First-principles data

Compound	Symmetry	System	Theory	Remark	Result	experiment
3R-MoS2	R3m	sheet, 2 layers	LDA	-	theoretical smallest direct gap 1.761 eV	-
MgCdTe2	#156	(11-20) slab, 9.2 Å thick layer	PBE+D4	doubtful: it includes the strain energy of another functional's geometry	surface energy 0.38 J/m2	-
Ga4GeS8	#12	arsenic-on-sulfur substitution (next to 2 Ga and 1 Ge), 1 out of 24	HSE06@PBE	-	theoretical widest gap near the Fermi level 0.927 eV; theoretical gap between filled and empty levels 0.927 eV; net spin moment of the cell 1 μB; largest spin moment on one atom 0.248 μB	-
alpha-gadolinium metal	-	(0001) slab, 8.7 Å thick layer	r²SCAN	-	magnetic moment 8.30 μB/atom	-
Cd2HgSTe2	#44	(010) slab, 4.5 Å thick layer	GGA-PBEsol	-	theoretical smallest direct gap 1.439 eV	-
Ge2N2O	#36	(110) slab, 19.7 Å thick layer	PBE0@PBE	-	electron affinity 3.53 eV	-
NbPt2	Immm	(001) surface, 8.5 Å film	GGA-PBEsol	-	density of states within about 0.2 eV of the Fermi level 1.097 states/eV per atom	-
α-silicon nitride	#159	-	PBE0@PBE	-	theoretical widest gap near the Fermi level 6.802 eV; theoretical gap between filled and empty levels 6.802 eV	optical gap = 5.6 eV (powder, diffuse reflectance edge)
CaAgGaSb2	#156	lutetium-on-calcium substitution, 1 out of 6	GGA-PBEsol	-	lattice constant a 4.527 Å; lattice constant c 7.266 Å; mean distance from the doped site to its 12 nearest neighbours 3.408 Å; change in volume per atom -1.218 %	-
Al3V3C4O4	#6	fluorine-on-oxygen substitution (next to 3 V), 25% F substitution	GGA-PBE	-	density of states within about 0.4 eV of the Fermi level 0.309 states/eV per atom; spin polarisation near the Fermi level 59.21 %; net spin moment of the cell 3.17 μB; largest spin moment on one atom 1.313 μB	-
Ba2SnO4 (barium orthostannate)	-	(001)-oriented slab, ~13 Å thick, outermost Ba replaced by Sr	HSE06@PBE	-	electron affinity 1.66 eV	-
CdI2-type MgI2	P-3m1	sheet, 3 layers	r²SCAN+D3(BJ)	-	electron affinity 2.49 eV	-
W2MoN3	#187	(11-20) slab, 5.7 Å thick layer	GGA-PBEsol	-	work function 4.49 eV	-
Li2IrGa	F-43m	Hg substituting for Ga, 1 in 8	r²SCAN	-	density of states within about 0.4 eV of the Fermi level 0.273 states/eV per atom	-
orthorhombic tridymite (silicon dioxide)	#20	(110) slab, 13.1 Å thick layer	LDA	-	theoretical smallest direct gap 1.967 eV	bulk SiO2 (P42/mnm): optical gap = 8.75 eV (single crystal, 290 K, optical absorption threshold)
AuAg9In2	#123	platinum-on-silver substitution (site 3 of 4), 11.1% Pt substitution	WC	-	density of states within about 0.4 eV of the Fermi level 0.318 states/eV per atom	-
FeCo2NiB2	Fmm2	-	optB86b-vdW	-	magnetic moment 0.63 μB/atom	-
CoSi2	-	(110) film, about 9 Å thick, with Ti for the outermost Si	GGA-PBEsol	-	work function 4.52 eV	-
MgZnSe2	#156	(11-20) slab, 8.2 Å thick layer	HSE	-	electron affinity 3.22 eV	-
rutile germania	#136	-	RPBE	-	theoretical band gap 1.61 eV	optical gap = 5.35 eV (rutile, direct-allowed transition)
GaBN2	#156	(11-20) slab, 7.2 Å thick layer	vdW-DF-cx	-	theoretical smallest direct gap 2.129 eV	-
BiSb3S4Br4	Pm	-	PBE+D3	-	theoretical band gap 1.59 eV	-
Ga2SeS	#160	nanosheet, 1 monolayer	HSE06@PBE	doubtful	ionization potential 6.44 eV	-
Ba3HfPb2O9	#123	neutral barium vacancy (site 1 of 2), 30-atom simulation cell	r²SCAN	-	density of states within about 0.4 eV of the Fermi level 0.656 states/eV per atom	-
Pd3P2S8 (palladium thiophosphate)	#164	silicon-on-phosphorus substitution, 1 out of 4	SevenNet-l3i5+D3(BJ) (machine-learned potential)	-	substitution energy -0.54 eV	-
rocksalt rubidium hydride	#225	-	r²SCAN+rVV10	doubtful: it includes the strain energy of another functional's geometry	formation energy -0.28 eV/atom	formation enthalpy = -54 kJ/mol
Ca3SSe2	#187	-	r²SCAN+rVV10	-	electron effective mass 0.57 m_e	-
rocksalt lithium hydride	-	(110) slab, 9.9 Å thick layer	GGA-PBEsol	-	ionization potential 4.14 eV	-
Ni2MnGa	#139	-	AM05	-	density of states within about 0.2 eV of the Fermi level 0.519 states/eV per atom; mean Fermi velocity 4.184 10⁵ m/s; spin polarisation near the Fermi level -5.92 %; largest spin moment on one atom 3.286 μB	Ni2MnGa (tetragonal martensite): ordered moment = 2.83 μB (for Mn, extrapolated to 0 K by fit, polarised neutron scattering)
In3GaAs4	#215	neutral gallium vacancy, 32-atom supercell, elemental reference states	MACE-MPA-0 (machine-learned potential)	-	formation energy 1.95 eV	-
wurtzite ZnO	P63mc	(10-10) surface, 14.2 Å film	HSE06@PBE	-	electron affinity 4.93 eV	electron affinity = 4.6 eV ((10-10) face)
HfTa2C3	P-3m1	-	PET-OMat-S (machine-learned potential)	-	elastic constant C44 217.4 GPa; Poisson's ratio (Hill average) 0.228	-